| formula | space group | case | observed | method | remark | result |
|---|---|---|---|---|---|---|
| tetragonal SrPtGe3 | #107 | fixed SrNiGe3 cell | - | vdW-DF3-opt2 | - | DOS near E_F (about ±0.2 eV) 0.308 states/eV per atom |
| tetragonal MoCo2B2 | #139 | - | - | LDA (VWN) | - | computed bandgap 0.00 eV |
| triclinic BaB2SiSe6 | #1 | - | - | HSE | without LO-TO splitting | highest Γ-point phonon frequency 647 1/cm |
| monoclinic MoTiSe2Te2 | #10 | - | - | DFT-LDA | - | DOS near E_F (about ±0.2 eV) 0.769 states/eV per atom |
| GdFe2Si2 | I4/mmm | - | - | WC | - | magnetic moment 1.41 μB per atom |
| trigonal Sr3OTe2 | #164 | - | - | GGA-PBEsol | - | formation energy from the elements -1.87 eV atom⁻¹ |
| hexagonal PbAgBi | #186 | fixed CdAgBi cell | - | HSE | without LO-TO splitting | highest Γ-point phonon frequency 140 1/cm |
| rhombohedral SrSb2HfO6 | #146 | - | - | HISS | doubtful | Debye characteristic temperature from elastic data 246.3 K |
| Ti3Pt2Au | P4/mmm | - | - | revTPSS | doubtful: it includes the strain energy of another functional's geometry | formation energy from the elements -0.64 eV atom⁻¹ |
| orthorhombic TeO2 | #43 | pressurized to 15 GPa | TeO2 (alpha-TeO2 (paratellurite), P41212) at ambient pressure: smallest direct gap = 3.79 eV (powder, diffuse reflectance spectroscopy) | LDA (VWN) | - | computed direct band gap 3.780 eV |
| hexagonal-diamond Ge | - | initial structure: lonsdaleite | Ge (diamond, Fd-3m): thermal conductivity = 58.6 W/(m K), thermal conductivity = 59.9 W/(m K) (300 K); Ge (phase not stated): thermal conductivity = 60 W/(m K) (300 K, n-type, resistivity 1.89e-6 ohm m) | r²SCAN | - | lowest zone-centre optic mode frequency (negative when imaginary) 58.14 1/cm; mean phonon thermal conductivity κ_ph at a temperature of 300 K 48.78 W/(m·K); κ_ph(300 K) perpendicular to the c axis 50.24 W/(m·K); lattice thermal conductivity in the c direction at 300 K 45.85 W/(m·K); direction-averaged lattice contribution to the thermal conductivity at 300 K with every element isotopically pure 55.38 W/(m·K) |
| hexagonal CrB2 | #194 | - | - | PET-OMat-S (machine-learned potential) | - | lowest zone-centre optic mode frequency (negative when imaginary) 152.6 1/cm |
| tetragonal Cu4TiTe4 | #121 | - | - | PET-OMAD-S (machine-learned potential) | - | Voigt–Reuss–Hill shear modulus 23.90 GPa; Hill Young's modulus E_H 63.17 GPa; elastic stiffness c11 79.09 GPa; elastic stiffness c12 44.61 GPa; elastic stiffness c13 48.96 GPa; elastic stiffness c33 90.86 GPa |
| rhombohedral PbCdS2 | #166 | - | - | HISS | - | computed bandgap 1.80 eV |
| orthorhombic CsKAuAs | #40 | fixed RbKAuAs cell | - | PET-MAD-S 1.6 (machine-learned potential) | without LO-TO splitting | highest Γ-point phonon frequency 212 1/cm |
| cubic Au2Al | #225 | - | - | r²SCAN | - | electron-phonon mass enhancement parameter λ 0.409; electronic MFP λ_e (T = 300 K) 14.27 nm |
| AlN | P42/mnm | +1% biaxial strain in the (110) plane | AlN (F-43m): smallest direct gap = 5.93 eV (film, spectroscopic ellipsometry) | r²SCAN | - | computed direct band gap 4.419 eV |
| tetragonal Sr2PdAuN | #123 | - | - | HSE | - | lowest zone-centre optic mode frequency (negative when imaginary) -151.2 1/cm |
| monoclinic Rb2AcBiS4 | #10 | - | - | HSE | - | computed direct band gap 2.825 eV |
| orthorhombic Ag2GeTe3 | #44 | - | - | r²SCAN | without LO-TO splitting | highest Γ-point phonon frequency 225 1/cm |
| B-Nb2O5 | - | - | Nb2O5 (orthorhombic, Pbam): band gap = 3.5 eV | sX-LDA | - | computed direct band gap 4.087 eV |
| YFeB | P4/nmm | - | - | r²SCAN | - | average volume per atom 15.9 Å3/atom |
| orthorhombic Sc2TiRh3 | #65 | - | - | r²SCAN | - | formation energy from the elements -0.98 eV atom⁻¹ |
| Ta2NbHfN4 | Pmm2 | - | - | GGA-PBEsol | - | computed bandgap 0.00 eV |
| monoclinic Cs2Rb3KAt6 | #8 | - | - | HSE | - | computed bandgap 3.90 eV |
| In5NP2As2 | R3m | -2.4% biaxial strain in the (0001) plane | - | r2SCAN50 | - | computed direct band gap 1.296 eV; energy relative to the unstrained structure 14.73 meV per atom; average in-plane stress (σ_xx + σ_yy)/2 (tensile > 0) -4.268 GPa |
| LaAu2ZnGa | I-4m2 | on the lattice of SrAu2ZnGa | - | HSE12s | - | DOS near E_F (about ±0.2 eV) 0.581 states/eV per atom |
| InPbTe | R-3m | - | - | r2SCAN+rVV10 | - | calculated density 6.624 g cm⁻³; average nearest-neighbor distance ⟨d_NN⟩ 2.878 Å; unit-cell parameter a 4.516 Å; lattice constant c 38.29 Å; mean distance between the lead site and the 4 closest atoms 2.886 Å |
| orthorhombic La2RuPd | #38 | - | - | GGA-PBEsol | - | average volume per atom 23.3 Å3/atom |
| MgSnSiO5 | Cc | - | - | MACE-MPA-0 (machine-learned potential) | - | formation energy from the elements -2.49 eV atom⁻¹ |
| Ba3Lu2O6 | I4/mmm | - | - | GGA-PBEsol | - | lowest zone-centre optic mode frequency (negative when imaginary) 50.52 1/cm; average high-frequency dielectric constant 4.328; orientationally averaged refractive index in the long-wavelength limit 2.080; optical anisotropy Δn (n_e − n_o) 0.065 |
| tetragonal Hg2Mg2Se3Te | #115 | - | - | PET-OMat-S (machine-learned potential) | - | lowest zone-centre optic mode frequency (negative when imaginary) 12.71 1/cm |